Calculated properties

TiAl3-type Pd3In (space group I4/mmm), +1% biaxial strain in the (110) plane by r²SCAN → volume 16.1 Å³ per atom
orthorhombic Ti2Ru2CN (space group Imm2, no. 44) by HSE12s+SOC → density of states within about 0.2 eV of the Fermi level 0.459 states/eV per atom
cubic francium lutetium silver bromide Fr2LuAgBr6 (space group Fm-3m, no. 225) by GGA-PBEsol → bulk modulus 27 GPa
HfAuAl (space group P63/mmc) by r²SCAN → density of states within about 0.2 eV of the Fermi level 0.621 states/eV per atom
tetragonal LaOBr (space group P4/nmm, no. 129) by GGA-PBEsol → volume 20.7 Å³ per atom; vs observed: volume = 21.31 Å³/atom (diffraction)
trigonal gallium aluminum arsenide GaAl2As3 (space group P3m1, no. 156), (10-10) biaxial strain, ε = -1% by GGA-PBEsol → volume 22.5 Å³ per atom
cubic chromium aluminum germanide Cr6AlGe (space group Pm-3, no. 200), cell parameters taken from Mo6AlGe by HSE → lowest optical phonon at the zone centre (negative if imaginary) 121.8 cm⁻¹
InGa6N4Sb3 (space group Cm) by r²SCAN (remark: without LO-TO splitting) → highest zone-center phonon 711 cm⁻¹
ZrPt2Ni (space group P4/mmm) by optPBE-vdW → volume 15.7 Å³ per atom
tetragonal Sc2RhNi intermetallic (space group P4/mmm, no. 123), cell parameters taken from Sc2RhPd by r²SCAN → lowest optical phonon at the zone centre (negative if imaginary) 114.0 cm⁻¹
trigonal Mg2SeTe (space group P3m1, no. 156), (0001) biaxial strain, ε = -0.5% by B1WC → theoretical smallest direct gap 2.604 eV
Sn5S4Te (space group R-3m) by GGA-PBEsol → formation energy -0.42 eV per atom
FrRbK2OI2 (space group I4mm) by GGA-PBEsol → lowest optical phonon at the zone centre (negative if imaginary) 30.93 cm⁻¹, mean electronic relative permittivity 3.198, long-wavelength refractive index (mean over directions) 1.788
tetragonal cesium calcium phosphide CsCaP (space group P4/nmm, no. 129) by BEEF-vdW → formation energy -0.83 eV per atom
trigonal HfZr2SSe5 (space group P3m1, no. 156) by GGA-PBEsol (remark: doubtful: it includes the strain energy of another functional's geometry) → formation energy -1.39 eV per atom
orthorhombic yttrium carbide YC (space group Cmcm, no. 63), cell parameters taken from YB by GGA-PBEsol → lowest optical phonon at the zone centre (negative if imaginary) -574.7 cm⁻¹